DFT results

Crystal & Symmetry & Case & Theory & Remark & ω$_{max}$(Γ) [1/cm] & lab value \\
\hline
Sn$_{2}$GeSiO$_{8}$ & #82 & - & rigid-ion Morse (force field) & without LO-TO splitting & 884 & - \\
In$_{2}$GaAl$_{2}$Sb$_{5}$ & #160 & - & PET-MAD-S 1.6 (machine-learned potential) & without LO-TO splitting & 318 & - \\
In2AlP2Sb & Imm2 & - & revPBE & without LO-TO splitting & 358 & - \\
CdHg2Zn2Te5 & Imm2 & - & DFT-PBEsol & without LO-TO splitting & 178 & - \\
Ga2TeSe & - & sheet, +3% uniaxial strain along a shortest lattice vector & DFT-PBE & without LO-TO splitting & 279 & - \\
hafnium silicate (HfSiO$_{4}$) & #65 & -2% isotropic strain within the (001) plane & DFT-PBE & without LO-TO splitting & 874 & unstrained HfSiO4 (I41/amd): highest zone-centre phonon = 1022 cm⁻¹ (powder, Raman spectroscopy) \\
ScInSi$_{2}$O$_{7}$ & #5 & - & DFT-r2SCAN & without LO-TO splitting & 1151 & - \\
Pb$_{3}$HgTe$_{4}$ & #160 & - & SevenNet-0 (machine-learned potential) & without LO-TO splitting & 127 & - \\
Y$_{3}$AlO$_{6}$ & #8 & - & MACE-MPA-0+D3(BJ) (machine-learned potential) & without LO-TO splitting & 717 & - \\
ScAl3N4 & P3m1 & at 4 GPa & DFT-PBEsol & without LO-TO splitting & 813 & - \\
molybdenum diselenide (MoSe$_{2}$) & - & 2D sheet & DFT (LDA) & without LO-TO splitting & 361 & - \\
TlZnLaMoO6 & F-43m & - & PET-OMat-S (machine-learned potential) & without LO-TO splitting & 771 & - \\
Ba2TiSnO6 & Fm-3m & - & DFT-PBE & without LO-TO splitting & 716 & - \\
TiMoN$_{2}$ & #194 & pressure: 4 GPa & DFT-PBEsol & without LO-TO splitting & 638 & - \\
wurtzite GaSb & P63mc & - & WC & without LO-TO splitting & 227 & GaSb (zinc blende, F-43m): highest zone-centre phonon = 225.6 cm⁻¹ (Raman scattering) \\
MgGeN2 & P3m1 & +1% biaxial strain in the (0001) plane & RPBE & without LO-TO splitting & 756 & - \\
CaF2-type nickel disilicide & - & -2% uniaxial strain parallel to [001] & PET-OMAD-S (machine-learned potential) & without LO-TO splitting & 341 & - \\
LiInAsCl & #187 & - & PET-MAD-S 1.6 (machine-learned potential) & without LO-TO splitting & 297 & - \\
NiAs2 & Fm-3m & +1.5% uniaxial strain along [110] & MACE-MPA-0 (machine-learned potential) & without LO-TO splitting & 140 & - \\
Ga$_{4}$P$_{3}$As & #115 & -2.4% isotropic strain within the (001) plane & DFT-PBEsol & without LO-TO splitting & 396 & - \\
cubic perovskite rubidium lead iodide & - & - & PET-MAD-S 1.6 (machine-learned potential) & without LO-TO splitting & 85 & - \\
hcp silver & - & -1% isotropic strain within the (0001) plane & revPBE+D3(BJ) & without LO-TO splitting & 198 & - \\
Ni$_{3}$O$_{4}$ spinel & - & +2% isotropic strain within the (001) plane & DFT-PBEsol & without LO-TO splitting & 632 & - \\
CaMgAsBr & #25 & using the CaMgAsI cell parameters & DFT-PBEsol & without LO-TO splitting & 324 & - \\